Simulation summary

Mn2AlCr3S8 [R-3m] by r²SCAN → bulk elastic modulus 89 GPa
Ga2Si2O7 [C2/m] by HSE → calculated smallest direct band-gap energy E_g,dir 5.74 eV
Ba2Cu2ThS5 [C2/m] by r²SCAN → E_f -1.82 eV/atom
Fe5Co6Al [Immm] by GGA-PBEsol → mean current spin polarization ⟨P⟩ (e-ph scattering only) 93 %, maximum spin polarization of the phonon-limited current over all directions 95 %, abs(mean current spin polarization), e–ph scattering only 93 %, minimum eigenvalue of the electron-phonon resistivity tensor ρ_e-ph at 300 K 3.27 uOhm cm
Cs6HgO2 [P-31m], (11-21)-oriented surface by r2SCAN+rVV10 (remark: perhaps lowered by a distortion) → E_surf 0.13 J m-2
Nd5CuBi3 [P6_3/mcm], (11-20)-oriented surface by r2SCAN+rVV10 → E_surf 1.06 J m-2
TlTeI3 [P2_1/c] by r2SCAN+rVV10 → E_f -0.32 eV/atom
CdGaSbTe [R3m], carriers: electrons by HSE → minimum direct CB1–CB2 splitting near the CBM (HSE06, up to 5 eV) 1.34 eV
MgAs2O4 [P4_2/mbc] by HSE → calculated bandgap 4.16 eV
Sr3GaN3 [P6_3/m] by r²SCAN → crystallographic density D_x 4.64 g cm⁻³, formation energy with respect to competing phases -30 meV atom⁻¹, cohesive energy (E_coh) 4.03 eV/atom [lab value: density 4.616 g/cm³ (hexagonal, 235 K, X-ray density)]
CaPaF6 [P321] by r²SCAN (remark: the magnetic order is undecided) → net magnetization 0.12 μB per atom
Ti3Ru4Si [R-3m], (10-10) surface by r²SCAN → E_surf 3.00 J m-2
HfPt3 [Pmmn] by r²SCAN → E_f -1.06 eV/atom [lab value: HfPt3 (P63/mmc): formation enthalpy -513 kJ/mol (298 K)]
Li2MgF4 [P4122], temperature: 300 by Boltzmann equation in the hybrid HSE06 → average κ_L at 300 K (HSE06, BTE) 3.84 W/(m·K), min. principal κ_L (300 K, BTE, HSE06) 3.76 W/(m·K), ratio of κ_L along the most conductive direction to that along the least conductive at 300 K (Boltzmann transport, HSE06) 1.06, mean relative phonon linewidth at 300 K (BTE, HSE06) 3.71 %, proportion of lattice thermal conductivity due to interband phonon tunnelling at 300 K (Boltzmann transport, HSE06) 23.46 %
Na4CuO3 [Cc] by r2SCAN+U → degree of cancellation of the positive thermal expansivity contribution by negative-γ phonon modes at T = 300 K (Hubbard-corrected r2SCAN) 1 %, mean linear CTE at 300 K (r2SCAN+U, full QHA) 17.1 ppm/°C, E·⟨α_L⟩² (⟨α_L⟩ from r²SCAN+U at T = 300 K) 12.6 J/(m³ K²)
Ba2Cu2CoO2S2 [I4/mmm] by r²SCAN → E_f -1.54 eV/atom
Pd5InP [P4/mmm], (101)-oriented surface by r²SCAN → E_surf 1.47 J m-2
NiAsO3 [P-31m], temperature: 300 by r2SCAN+U → four-phonon scattering fraction for heat-carrying modes at 300 K from the Boltzmann transport equation with r2SCAN+U 3.0 %, r2SCAN+U BTE phonon MFP at 50% thermal conductivity accumulation at 300 K 88.3 nm
MgZnTeSe [R3m] by Boltzmann equation in r2SCAN → off-diagonal fraction κ_OD/κ_L at 300 K (BTE, r2SCAN) 0.44 %, lattice thermal conductivity anisotropy ratio κ_max/κ_min at 300 K (BTE, r2SCAN) 1.33, lattice thermal conductivity along the least conductive direction at 300 K (BTE, r2SCAN) 11.43 W/(m·K), mean relative phonon linewidth at 300 K (BTE, r2SCAN) 0.80 %, average lattice thermal conductivity at 300 K (r2SCAN) 14.0 W/(m·K)
Li6ZnO4 [P42/nmc] by Boltzmann equation in r2SCAN → off-diagonal fraction κ_OD/κ_L at 300 K (BTE, r2SCAN) 12.29 %, lattice thermal conductivity anisotropy ratio κ_max/κ_min at 300 K (BTE, r2SCAN) 1.10, lattice thermal conductivity along the least conductive direction at 300 K (BTE, r2SCAN) 5.64 W/(m·K), mean relative phonon linewidth at 300 K (BTE, r2SCAN) 2.65 %, average lattice thermal conductivity at 300 K (r2SCAN) 5.83 W/(m·K)
Tl2HfTe3 [P2_1/m], temperature: 600, bands: hse06, carriers: holes, doping: 19 by strained cells' levels (r2SCAN, without spin-orbit coupling) → DP constant for holes 2.3 eV
rhombohedral lanthanum aluminium oxide by r2SCANh (remark: without LO-TO splitting) → maximum zone-center phonon frequency (no LO-TO splitting) 778 cm-1
Pr2Cd5 [Ibam] by r²SCAN → atomic volume 25.8 A^3/atom
Ba2BiInS5 [Cmc2_1] by HSE → atomic volume 27.6 A^3/atom [lab value: volume 27.36 Å³/atom (293 K, diffraction)]